Q: What does r2SCAN+rVV10 give for Cs2In3Br9 (space group R3m)?
A: The average volume per atom is 33.9 Å3/atom.

Q: What does r2SCAN+rVV10 give for Rb2NbVBr6 (space group #164)?
A: The ΔHf is -1.46 eV per atom.

Q: What does r2SCAN give for Fe3PtB (space group #221)?
A: The magnetization M is 1.71 Bohr magnetons per atom.

Task: estimate the r2SCAN result for Pd6Si2P (space group P-6).
Answer: mass density 9.42 g/cm³, cohesive energy of the solid 4.78 eV per atom and DOS at EF 0.18 per eV per atom

Task: estimate the r2SCAN result for Ta3Ir13P2 (space group #123).
Answer: modulus of rigidity (G) 173.6 GPa and E-modulus 442 GPa

Task: estimate the PBE result for CoSi3BP4 (space group #1).
Answer: mass density 3.47 g/cm³, ΔE vs. competing phases 20 meV per atom and cohesive energy of the solid 4.66 eV per atom

Q: What does r2SCAN give for Sr2TaO3(BO3) (space group #4)?
A: The ΔHf is -3.19 eV per atom.

Task: estimate the r2SCAN result for NbFeBe4 (space group #65).
Answer: magnetization M 0.00 Bohr magnetons per atom

Q: What does r2SCAN give for aluminum phosphate (space group #173)?
A: The average volume per atom is 16.2 Å3/atom.
Measurements on AlPO4 (P3221) find a volume of 12.88 Å³/atom (298 K, diffraction).

Q: What does r2SCAN give for MoSi2-type OsAl2 (spin polarization neglected)?
A: The ΔHf is -0.63 eV per atom.

Task: estimate the r2SCAN+rVV10 result for Rb2La2ZnTe5 (space group #63).
Answer: average volume per atom 38.8 Å3/atom

Q: What does r2SCAN give for RbAgSe (space group P63/mmc)?
A: The average volume per atom is 29.7 Å3/atom.